DFT results

Q: What does PBEsol+D3 give for rocksalt RbI (space group Fm-3m, no. 225)?
A: The volume is 47.6 Å³ per atom.
When it is measured, the volume is 49.21 Å³/atom (diffraction).

Task: estimate the PBE result for a sheet of TlI (+1% biaxial strain in its plane).
Answer: electron affinity 2.63 eV

Q: What does PBE give for ScMg3 (space group Pm-3m, no. 221)?
A: The Poisson's ratio (Hill average) is 0.333.

Task: estimate the RPBE result for Li2PdO2 (space group Immm, no. 71).
Answer: volume 11.1 Å³ per atom
Experiment gives it a volume of 10.41 Å³/atom (diffraction).

Task: estimate the LDA result for In4Te2SeS (space group P3m1) (-4.5% biaxial strain in the (0001) plane, other dimensions held) (remark: doubtful: the gap is so narrow that the bands may be inverted).
Answer: hole mass (harmonic mean over directions) 0.245 m_e

Task: estimate the AM05 result for CoNi3Al4 (space group Im-3m, no. 229).
Answer: net moment 0.07 μB per atom

Task: estimate the PBEsol result for Li2VNbO6 (space group R3, no. 146) (remark: doubtful).
Answer: mean electron mass 2.11 electron masses

Q: What does r2SCAN+rVV10 give for h-BN (at 3 GPa) (remark: doubtful)?
A: The hole mass (harmonic mean over directions) is 0.922 m_e.

Task: estimate the PET-OMat-S+D3(BJ) (machine-learned potential) result for 1T-HfSe2 (space group P-3m1) (+1.5% biaxial strain in the (0001) plane).
Answer: volume 24.8 Å³ per atom

Q: What does PBE give for LiAuS (space group Fddd, no. 70) (+1% biaxial strain in the (100) plane)?
A: The lattice constant a is 8.918 Å, the lattice constant b is 9.236 Å, the lattice constant c is 11.42 Å, the density is 6.666 g/cm³, the mean distance to the nearest neighbour is 2.411 Å and the shortest distance from Au to its first shell of neighbours is 2.334 Å.
Experimentally, LiAuS (Fddd) has a = 8.925, b = 8.969, c = 11.206 Å (153 K, diffraction, on the paper's own axes).

Task: estimate the PBEsol result for a sheet of SnSe2 (-1.5% biaxial strain in its plane).
Answer: energy relative to the unstrained cell 5.328 meV/atom and mean in-plane stress, positive in tension -1.315 N/m

Task: estimate the r2SCAN result for NaHTeO4 (space group P21/c, no. 14).
Answer: energy of formation -1.22 eV per atom

Q: What does PBE+D3(BJ) give for Sn3S5Se (space group P3m1) (-3% uniaxial strain along [0001])?
A: The mean transverse strain is 0.346 %.

Q: What does GW (G0W0 from PBEsol) give for ordered In0.75Ga0.25Se0.75S0.25 (space group P3m1, no. 156) (-1.6% biaxial strain in the (0001) plane)?
A: The calculated band gap is 1.36 eV.

Task: estimate the SevenNet-0 (machine-learned potential) result for ordered Ga0.75Al0.25As0.5Sb0.5 (space group Pmm2, no. 25).
Answer: energy of formation -0.25 eV per atom

Task: estimate the PBE+rVV10L result for SrSnO3 (space group P4/mbm, no. 127).
Answer: calculated band gap 1.44 eV
In the lab, SrSnO3 (Pnma) shows a band gap of 4.0 eV (approximate value).

Task: estimate the LDA result for Sn2PtSe6 (space group P-3m1) (+1.2% uniaxial strain along [11-20]).
Answer: volume 23.1 Å³ per atom

Task: estimate the PET-OMAD-S (machine-learned potential) result for Ni2Si (space group Pnma) (+0.5% uniaxial strain along [001]).
Answer: energy relative to the unstrained cell 0.209 meV/atom and uniaxial stress, positive in tension 1.261 GPa

Task: estimate the PBEsol result for CuGe2 (space group I4/mcm, no. 140) (started as Fmmm).
Answer: density of states within about 0.2 eV of the Fermi level 0.349 states/eV per atom

Q: What does PET-OMAD-S (machine-learned potential) give for SnSi3Ge4 (space group Pmm2)?
A: The volume is 22.8 Å³ per atom.

Q: What does PBEsol give for Pb2Si6C7Ge (space group P3m1, no. 156)?
A: The density is 5.616 g/cm³, the mean distance to the nearest neighbour is 1.978 Å, the lattice constant a is 3.202 Å, the lattice constant c is 24.62 Å and the mean distance from the Pb site to its first shell of neighbours is 2.230 Å.

Q: What does PBEsol give for ScIn3C3 (space group P-6m2, no. 187)?
A: The density of states within about 0.2 eV of the Fermi level is 0.652 states/eV per atom.

Q: What does PBE give for Mg3ZnO4 (space group R-3m) (-1% biaxial strain in the (0001) plane)?
A: The hole mass (harmonic mean over directions) is 1.109 m_e, the energy relative to the unstrained cell is 2.416 meV/atom and the mean in-plane stress, positive in tension is -3.736 GPa.

Task: estimate the PBE result for wurtzite AlSb (+2.4% biaxial strain in the (0001) plane).
Answer: strain normal to the (0001) plane -0.994 %

Task: estimate the PBE result for TiMoAl6 (space group P4/mmm, no. 123) (-1% uniaxial strain along [001]).
Answer: volume 15.3 Å³ per atom

Q: What does PBE give for wurtzite ZnS (space group P63mc) (-2.4% biaxial strain in the (11-20) plane)?
A: The lowest optical phonon at the zone centre (negative if imaginary) is 63.47 cm⁻¹, the mean electronic relative permittivity is 5.848 and the long-wavelength refractive index (mean over directions) is 2.418.
As measured, unstrained ZnS (phase not stated) has a refractive index of 2.4 (at 532 nm). As measured, unstrained ZnS (zinc blende, F-43m) has an electronic permittivity of 5.1.

Q: What does LDA give for a sheet of Ge2PBr (-1% biaxial strain in its plane)?
A: The energy relative to the unstrained cell is 1.313 meV/atom and the mean in-plane stress, positive in tension is -1.061 N/m.

Task: estimate the PET-OMat-S (machine-learned potential) result for δ-NbN.
Answer: longitudinal speed of sound in a polycrystal 6.708 km/s, transverse speed of sound in a polycrystal 2.938 km/s and elastic Debye temperature 443.4 K
Experiment gives it a Debye temperature of 363 K (calorimetric, heat capacity). Experiment gives NbN (hexagonal epsilon-NbN, P63/mmc) a longitudinal speed of sound of 8.77 km/s (ceramic, 300 K, ultrasonic interferometry) and a transverse speed of sound of 4.91 km/s (ceramic, 300 K, ultrasonic interferometry).

Task: estimate the LDA result for ZB GaAs (+3% shear strain between [110] and [001]) (remark: without LO-TO splitting).
Answer: top optical phonon 277 cm⁻¹
When unstrained GaAs (F-43m) is measured, the highest zone-centre phonon is 267.5 cm⁻¹ (zone-centre TO phonon).

Q: What does SevenNet-0 (machine-learned potential) give for BaSrSnTiO6 (space group Pmmm, no. 47) (+0.5% uniaxial strain along [001])?
A: The volume is 13.5 Å³ per atom.

Q: What does PET-OMat-S (machine-learned potential) give for LuAgSe2 (space group P212121, no. 19) (-1.2% uniaxial strain along [100])?
A: The volume is 24.0 Å³ per atom.

Task: estimate the LDA result for FeNbTe4 (space group P2/m, no. 10).
Answer: net moment 0.17 μB per atom